DFT results

Compound & Space group & System & Theory & Remark & Maximum zone-center phonon frequency (no LO-TO splitting) [cm-1] & measured \\
\hline
LaCo$_2$B$_2$ & I4/mmm & +1% axial strain in the [001] direction & PBEsol & without LO-TO splitting & 613 & - \\
CsCl-type RhIn & Pm$\bar{3}$m & - & PBEsol & without LO-TO splitting & 179 & - \\
WMoSi & R3m & - & PBEsol & without LO-TO splitting & 365 & - \\
In$_4$P$_3$Bi & I$\bar{4}$2m & - & PET-OMAD-S (machine-learned potential) & without LO-TO splitting & 316 & - \\
RhCuIn2 & P4/mmm & - & PET-OMat-S (machine-learned potential) & without LO-TO splitting & 160 & - \\
macedonite (PbTiO$_3$) & - & at a pressure of 10 GPa & PBEsol & without LO-TO splitting & 599 & PbTiO3 (tetragonal perovskite, P4mm) at ambient pressure: highest zone-centre phonon 626.8 cm⁻¹ (ceramic, 300 K, unpolarised Raman) \\
TaVN$_2$ & P$\bar{6}$m2 & - & PBEsol & without LO-TO splitting & 652 & - \\
Zn$_2$SeTe & P$\bar{4}$m2 & - & PBEsol & without LO-TO splitting & 195 & - \\
TiAlRu$_2$ & P4/mmm & - & PBEsol & without LO-TO splitting & 369 & - \\
PtGe & P6$_3$/mmc & - & PET-MAD-S 1.6 (machine-learned potential) & without LO-TO splitting & 206 & - \\
beta-PbF$_2$ & - & at a pressure of 20 GPa & PET-OMAD-S (machine-learned potential) & without LO-TO splitting & 335 & PbF2 (Fm-3m) at ambient pressure: highest zone-centre phonon 257 cm⁻¹ (300 K, Raman scattering) \\
half-Heusler MgNiSb & - & - & PBEsol & without LO-TO splitting & 258 & - \\
InAlPSb & P3m1 & - & PET-OMAD-S (machine-learned potential) & without LO-TO splitting & 348 & - \\
MoGeSi & P4/nmm & - & PET-OMat-S (machine-learned potential) & without LO-TO splitting & 377 & - \\
TaV2N3 & P-6m2 & - & PBEsol & without LO-TO splitting & 662 & - \\
L11 PtCu & R$\bar{3}$m & - & SevenNet-0 (machine-learned potential) & without LO-TO splitting & 241 & - \\
Mg2Si & Fm-3m & -2.25% biaxial strain in the (001) plane, other dimensions held & SevenNet-l3i5 (machine-learned potential) & without LO-TO splitting & 223 & unstrained Mg2Si (Fm-3m): highest zone-centre phonon 266.9 cm⁻¹ (300 K, infrared-active TO mode) \\
PtCuAl3 & P3m1 & - & SevenNet-0 (machine-learned potential) & without LO-TO splitting & 325 & - \\
ScInN$_2$ & P4/mmm & - & LDA & without LO-TO splitting & 527 & - \\
Ru2RhAg & P3m1 & - & PET-OMat-S (machine-learned potential) & without LO-TO splitting & 249 & - \\
rock-salt TaC & Fm-3m & at 8 GPa & r2SCAN & without LO-TO splitting & 564 & - \\
hexagonal-diamond Ge & P6$_3$/mmc & initial structure: lonsdaleite & PBEsol & without LO-TO splitting & 285 & highest zone-centre phonon 299 cm⁻¹ (4-layer polytype, powder, Raman) \\
wurtzite ZnO & - & - & PBEsol & without LO-TO splitting & 535 & highest zone-centre phonon 552 cm⁻¹ (the silent B1 mode, at 10 K, by inelastic neutron scattering, on a single crystal) \\
Heusler ScPd2Sn & Fm-3m & - & PBEsol & without LO-TO splitting & 211 & - \\
Tl$_2$SiF$_6$ & Fm$\bar{3}$m & - & PBEsol & without LO-TO splitting & 704 & highest zone-centre phonon 690 cm⁻¹ (powder, ATR infrared spectroscopy) \\
hexagonal ZnS & - & -1% axial strain in the [0001] direction & PBEsol & without LO-TO splitting & 344 & unstrained ZnS (F-43m): highest zone-centre phonon 278 cm⁻¹ (at 16 K, by Raman scattering) \\
WSi & Pm-3m & - & PBEsol & without LO-TO splitting & 285 & - \\
MgSr & Pm-3m & - & PBEsol & without LO-TO splitting & 172 & - \\
SiC & P3m1 & - & PBEsol & without LO-TO splitting & 915 & SiC (3C (zinc blende), F-43m): highest zone-centre phonon 797.5 cm⁻¹ (292 K, FTIR reflectance) \\
NaH & Fm$\bar{3}$m & - & PBEsol & without LO-TO splitting & 528 & highest zone-centre phonon 500.3 cm⁻¹ (powder, zone-centre TO phonon) \\
rock-salt SrS & - & - & PBEsol & without LO-TO splitting & 185 & zone-centre TO phonon 194 cm⁻¹ (NaCl type) \\
Ta$_3$HfC$_4$ & Pm$\bar{3}$m & - & PBEsol & without LO-TO splitting & 662 & - \\